formula & space group & system & method & remark & result & measured \\
\hline
Ti3ZrGe3Si5 & P2 & point defect Al_Ge (next to 2 Ge, 7 Si, 3 Ti and 2 Zr), 1 in 9 & DFT (PBEsol) & - & density of states within about 0.4 eV of the Fermi energy 0.397 states/eV per atom & - \\
ZnCdMg6O8 & Cmmm & point defect Cu_Mg (site 2 of 2), 1 in 12 & mBEEF & - & total magnetic moment per cell 1 μB; largest local spin magnetic moment μ_spin 0.668 μB & - \\
CoGaB2O6 & R-3 & Sn substituting for Ga, 1 in 4 & HSE06 hybrid DFT & doubtful: it includes the strain energy of another functional's geometry & ΔE_sub 0.64 eV & - \\
PrCo2B2 & I4/mmm & - & DFT (PBEsol) & - & unit cell dimension a 3.528 angstrom; unit-cell edge length c 9.552 angstrom; D_calc 7.834 g/cm³; average nearest-neighbor distance 2.167 angstrom; smallest interatomic separation 1.983 angstrom & a = 3.599, c = 9.951 Å \\